Simulation summary

WMoO6 (Pmm2) by r²SCAN (remark: doubtful) → harmonic mean of the directional hole effective masses 1.679 m₀
Pb2FeO3F (P4/nmm) by PBE+U → formation energy -1.77 eV atom⁻¹
SrHg (#221) by PBE+D3 → electronic density of states near the Fermi level (within about 0.2 eV) 0.662 states/eV per atom, Fermi-surface average of vF 6.186 10⁵ m/s
HfSi3O8 (#12) by GGA-PBE → calculated direct gap Eg,dir 3.418 eV
anatase (TiO2), ε_[001] = -2%, uniaxial by revPBE → volume 11.8 A^3/atom; vs observed: unstrained TiO2 (I41/amd): volume = 11.35 Å³/atom (298 K, diffraction)
TiPt3Si4 (Pm), -2.25% biaxial strain in the (001) plane, other dimensions held by r²SCAN → calculated bandgap energy 0.00 eV
TiGe (R-3m) by GGA-PBEsol → ρ_calc 6.332 g cm⁻³, mean nearest-neighbor separation 2.723 Å, cell parameter a 2.922 Å, unit-cell edge length c 12.82 Å, mean distance d_avg of the 12 nearest atoms from the Ge site 2.822 Å; vs observed: TiGe (orthorhombic, Pmm2): density = 5.86 g/cm³
InGaSb2 (#216) by GGA-PBEsol → volume 31.4 A^3/atom
Al2Co (#139) by r²SCAN → electronic density of states near the Fermi level (within about 0.2 eV) 0.493 states/eV per atom, Fermi-surface average of vF 3.156 10⁵ m/s
SnSi4C5 (#156) by GGA-PBEsol → volume 11.4 A^3/atom
Sc5AlN6 (#12), -1% (001) biaxial strain by GGA-PBE → strain energy Es 3.500 meV atom⁻¹, mean in-plane stress σ∥ (positive = tensile) -4.912 GPa
VNbC2 (#174) by GGA-PBE → volume 10.9 A^3/atom